First-principles data

At the r2SCAN-L level, a neutral Fe vacancy in FeZrF6 [Fm-3m] (32-atom cell) shows a density of states within about 0.4 eV of the Fermi energy of 0.293 states/eV per atom, an electron spin polarization in an energy window around E_F of -100 %, a total magnetization of the cell of 14 μ_B and a maximum local spin moment of 4.055 μ_B.
According to DFT (PBEsol), substitutional bismuth on the tin site in hexagonal PtSn (1 in 16) has a density of states within about 0.4 eV of the Fermi energy of 0.388 states/eV per atom.
At the optB86b-vdW level, substitutional cadmium on the gold site in Nb6RhAu [Pm-3] (1 in 4) shows a density of states within about 0.4 eV of the Fermi energy of 1.006 states/eV per atom.
At the HISS level, substitutional rhenium on the molybdenum site (8-fold site) in Mo5Ge3C [P6_3/mcm] (1 in 20) shows a density of states within about 0.4 eV of the Fermi energy of 0.473 states/eV per atom.
Experiment gives NiFe (alloy, Fm-3m) an ordered moment of 2.6 μB (for Fe, neutron diffuse scattering). According to DFT (r2SCAN), L10 NiFe [P4/mmm] has a density of states within about 0.4 eV of the Fermi energy of 0.623 states/eV per atom, an electron spin polarization in an energy window around E_F of -57.25 % and a maximum local spin moment of 2.958 μ_B.
According to DFT (PBEsol), Zn substituting for Mg in BaCaMgAu2 [I-4m2] (1 in 5) has a density of states within about 0.4 eV of the Fermi energy of 0.612 states/eV per atom.
At the HSE12s level, a neutral native aluminum interstitial in SrMg2Au4Al [R-3m] (32-atom cell) shows a density of states within about 0.4 eV of the Fermi energy of 0.300 states/eV per atom.
According to hybrid DFT (HSE06), Y4InSe2S [I4/mmm] has a density of states within about 0.4 eV of the Fermi energy of 0.237 states/eV per atom, a modulus of rigidity (Hill average) of 44.58 GPa, an E_VRH of 111.3 GPa, an elastic stiffness coefficient c11 of 176.4 GPa, an elastic stiffness coefficient c12 of 21.41 GPa and an elastic stiffness coefficient c13 of 20.85 GPa.